tetragonal AsOYZn (P4/nmm) by GGA-PBEsol → elastic stiffness coefficient c33 116.6 GPa, elastic stiffness coefficient c44 25.17 GPa, Voigt-Reuss-Hill Poisson ratio ν_VRH 0.289, longitudinal wave velocity of the polycrystalline aggregate 4.742 km/s, polycrystalline transverse sound velocity 2.583 km/s, ΘD (elastic) 335.3 K
triclinic C28H24N2O4S4 (P-1), at p = 1 GPa by r²SCAN+rVV10 → V/N 9.4 Å^3/atom; vs experiment: C28H24N2O4S4 (P-1) at ambient pressure: volume 10.78 Å³/atom (296 K, diffraction)
hexagonal BIr (P-6m2) by GGA-PBEsol → electronic DOS in a window of about ±0.2 eV centered on the Fermi energy 0.407 states/eV per atom, mean magnitude of the group velocity on the Fermi surface 4.434 10⁵ m/s
orthorhombic MoTa3W2 (Cmmm) by r²SCAN → cell length a 4.574 angstrom, lattice parameter b 13.67 angstrom, c lattice constant 6.445 angstrom, ρ 16.59 g/cm3, mean NN distance 2.787 angstrom, shortest center-to-vertex distance in the W coordination polyhedron 2.789 angstrom
Cs2CrO3 (Cmce) by PBE+U → formation energy from the elements -1.96 eV/atom
hexagonal CGaMnW (P-6m2) by TASK → calculated VBM–CBM gap 0.00 eV
monoclinic Al6Co2Cu3Ni (Pm) by PBEsol+DMFT → largest long-lived d-shell local moment in the paramagnetic state 0.215 μ_B, largest instantaneous d-electron local moment 1.316 μ_B, m*/m_band 1.283
monoclinic Cd2Se3Sn2Te (C2/m) by PET-MAD-S 1.6+D3(BJ) (machine-learned potential) → shear modulus (VRH average) 25.72 GPa, Hill-averaged Young's modulus 66.71 GPa, Voigt-Reuss-Hill Poisson ratio ν_VRH 0.297, longitudinal wave velocity of the polycrystalline aggregate 3.660 km/s, polycrystalline transverse sound velocity 1.968 km/s, ΘD (elastic) 221.3 K